Simulation summary

With r2SCAN+rVV10, we obtain for Ag2TiBr6 [R-3] a mean atomic volume of 26.8 Å³/atom.
Calculations on tetragonal tungsten monoboride with r²SCAN yield a mean atomic volume of 10.3 Å³/atom. Measurements on it find a volume of 10.27 Å³/atom (diffraction).
With rev-vdW-DF2, we obtain for GeBrCl [Pmn21] a mean atomic volume of 28.1 Å³/atom.
With HSE06, we obtain for beta-lithium antimonide a mean atomic volume of 17.3 Å³/atom. When Li3Sb (Fm-3m) is measured, the volume is 17.64 Å³/atom (diffraction).
With r²SCAN, we obtain for CaCu5-type YCu5 a mean atomic volume of 14.5 Å³/atom. As measured, it has a volume of 14.81 Å³/atom (diffraction).
Calculations on CaAu2(CN)4 [C2/m] with r²SCAN yield a mean atomic volume of 18.5 Å³/atom.
With r2SCAN+rVV10, we obtain for CsNbN2 [I-42d] a mean atomic volume of 20.8 Å³/atom.
Calculations on KCu4(PO4)3 [P-1] with r²SCAN yield a mean atomic volume of 11.9 Å³/atom. In experiments on KCu4(PO4)3 (P-1), the volume is 11.85 Å³/atom (diffraction).
Calculations on CsWOF5 [Imm2] with HSE06+D3 yield a mean atomic volume of 23.5 Å³/atom.
With GGA-PBE, we obtain for ordered Ba0.5Ca0.5Te [R-3m] a mean atomic volume of 38.1 Å³/atom.
With GGA-PBE, we obtain for Na2MnFeH6 [R3m] a mean atomic volume of 9.9 Å³/atom.
Calculations on RbMoF4 [P4/mbm] with r²SCAN yield a mean atomic volume of 17.2 Å³/atom.
Calculations on VMoCl6 [R-3] with r2SCAN+U+rVV10 yield a mean atomic volume of 21.7 Å³/atom.
Calculations on ordered Ba0.5Sr0.5CoO2 [I-4] with r2SCAN+U yield a mean atomic volume of 14.9 Å³/atom.
Calculations on La2NiCrO6 [P2_1/c] with r2SCAN+U yield a mean atomic volume of 11.8 Å³/atom.
With r2SCAN+rVV10, we obtain for Ga3IrSe3 [R3m] a mean atomic volume of 20.5 Å³/atom.
With r2SCAN+rVV10, we obtain for Cs2BiCl6 [I4/mmm] a mean atomic volume of 31.2 Å³/atom.
With r2SCAN+rVV10, we obtain for mercury(I) oxide [C2/c] a mean atomic volume of 19.0 Å³/atom.
Calculations on Cs4Ti2S7 [C2] with r2SCAN+rVV10 yield a mean atomic volume of 29.6 Å³/atom.
With r²SCAN, we obtain for YbZrOs4 [P-3m1] a mean atomic volume of 17.1 Å³/atom.
Calculations on Cs2LuRe(CN)6 [Fm-3m] (ISPIN = 1) with r²SCAN yield a mean atomic volume of 20.5 Å³/atom.
With r2SCAN+U, we obtain for Cs2Ba2V3F12 [R-3m] a mean atomic volume of 16.6 Å³/atom.
With r²SCAN, we obtain for NdMnSbO [P4/nmm] a mean atomic volume of 20.9 Å³/atom.
With GGA-PBE, we obtain for Cs2FeTiO4 [I-4] a mean atomic volume of 19.3 Å³/atom.